First-principles data

K₃TaNb₂O₉ [Cm, no. 8] by DFT (PBEsol) => atomic volume 13 Å³ per atom
Zr5C2N3 [R-3m], -2.4% biaxial strain in the (0001) plane by DFT (PBEsol) => unit-cell edge length a 3.180 Å, unit cell dimension c 40.46 Å, calculated density 7.343 g/cm^3, avg. NN distance rNN 2.267 Å, minimum first-shell coordination distance d_min of C 2.267 Å, maximum first-shell bond length around carbon 2.277 Å
TiTaMo₂ [Pmmm, no. 47] by PET-OMAD-S (machine-learned potential) => atomic volume 16 Å³ per atom
Nb₂SSe₂Te [P3m1, no. 156] by PBE+D3(BJ) => unit-cell edge length a 3.440 Å, unit cell dimension c 12.61 Å, calculated density 6.469 g/cm^3, avg. NN distance rNN 2.579 Å, minimum first-shell coordination distance d_min of Nb 2.444 Å, maximum first-shell bond length around niobium 2.599 Å
YScIn2N4 [Cm], +2% biaxial strain in the (100) plane, other dimensions held by DFT (PBE) => strain energy per atom 12.17 meV/atom, mean in-plane normal stress in the tension-positive convention 7.322 GPa
Ta₂O₅ [Cmmm, no. 65], +1% [010] uniaxial strain by HSE06@PBE => calculated smallest direct gap 4.566 eV; vs experiment: unstrained Ta2O5 (Amm2): band gap = 4.0 eV (powder, diffuse reflectance)
delta3-MoN by optB88-vdW => density of states N(E) averaged over approximately EF ± 0.4 eV 0.397 states/eV per atom
413 MAX phase Ti₄AlN₃, +3% uniaxial deformation along [0001], cell otherwise fixed by DFT (PBE) => calculated electronic band gap 0.0 eV; vs experiment: unstrained Ti4AlN3 (P63/mmc): band gap = 0 eV (a metal, no gap)
fluorite-type PtSn2 [Fm-3m], -1.6% biaxial strain in the (001) plane by PBE+SOC => density of states N(E) averaged over approximately EF ± 0.2 eV 0.338 states/eV per atom, mean Fermi speed 8.362 10⁵ m/s
NaLaMoO₅ [P4/nmm, no. 129], at 3 gigapascals by DFT (PBEsol) => atomic volume 14 Å³ per atom
CoNiO2 [R-3m], +0.75% uniaxial strain along [0001] by DFT-LDA => net magnetic moment μ 0.3 Bohr magnetons per atom
Fe₂CoNiB₂ [Fmm2, no. 42] by DFT (PBE) => enthalpy of formation -0.2 eV/atom
MoPBr [P-6m2, no. 187] by PBE+rVV10L => density of states N(E) averaged over approximately EF ± 0.2 eV 0.885 states/eV per atom
CdHgZn₃S₅ [R3m, no. 160], under biaxial strain of +0.8% in the (0001) plane by r2SCAN meta-GGA => atomic volume 22 Å³ per atom
WNiSi [Amm2, no. 38], +1.5% shear, axes [010] and [100] by CHGNet 0.3.0 (machine-learned potential) => strain energy per atom 0.190 meV/atom, shear stress 0.354 GPa
CuIn₂ [Amm2, no. 38], at 1.5 gigapascals by CHGNet 0.3.0 (machine-learned potential) (remark: doubtful: it relaxed to a cell whose proportions differ from the given one's by over 8%) => atomic volume 22 Å³ per atom